Ge1 Hf1 Ti1 (P4/mbm), SL with (m, n) = (1, 1)
functional: r2SCAN-L
calculated band gap E_g: 0.00 eV

Cu1 Mn1 Na1 Se1 Te1 (P3m1), SL with (m, n) = (3, 3)
functional: DFT-PBEsol
calculated band gap E_g: 0.00 eV

Ta6AgAu (P4/mmm), 2 + 2 superlattice
functional: BEEF-vdW
calculated band gap E_g: 0.00 eV

lutetium oxybromide, 2D sheet, two monolayers in the same orientation, bromine above bromine
functional: r2SCAN+D4
calculated band gap E_g: 4.21 eV

Fe2 Mo1 Pt4 W1 (P4/mmm), SL with (m, n) = (1, 1)
functional: DFT-HSE06
calculated band gap E_g: 0.00 eV

Cr1 Mo1 P2 (P3̄m1), SL with (m, n) = (3, 3)
functional: HSEsol
calculated band gap E_g: 0.00 eV

HfTiCSi (Pm)
functional: mBEEF
calculated band gap E_g: 0.00 eV

nickel digermanide (Pnnm)
functional: HISS
calculated band gap E_g: 0.00 eV

Co4 Fe1 (I4/m)
functional: DFT-PBEsol
calculated band gap E_g: 0.00 eV

Au1 B4 Mg1 (P6/mmm), SL with (m, n) = (1, 1)
functional: DFT-HSE06
calculated band gap E_g: 0.00 eV

S2 Se5 Sn4 Te1 (P3m1)
functional: HSE06+D3(BJ)
calculated band gap E_g: 0.00 eV

cubic boron arsenide (F4̄3m)
functional: GFN1-xTB (tight binding)
calculated band gap E_g: 1.25 eV
expt.: band gap = 1.82 eV (cubic (zinc blende), single crystal, 300 K, UV-visible absorption)

Cu1 Si2 Sr1 (Cmcm)
functional: DFT-PBEsol
calculated band gap E_g: 0.00 eV

VMoNi4 (Pmmm), 1 + 1 superlattice
functional: r2SCAN+rVV10
calculated band gap E_g: 0.00 eV

La2 Lu2 O1 Si2 (I4/mmm)
functional: DFT (LDA)
calculated band gap E_g: 0.00 eV

Co1 In1 Ni1 Pd1 Sb1 (Pmm2), SL with (m, n) = (1, 1)
functional: DFT-PBEsol
calculated band gap E_g: 0.00 eV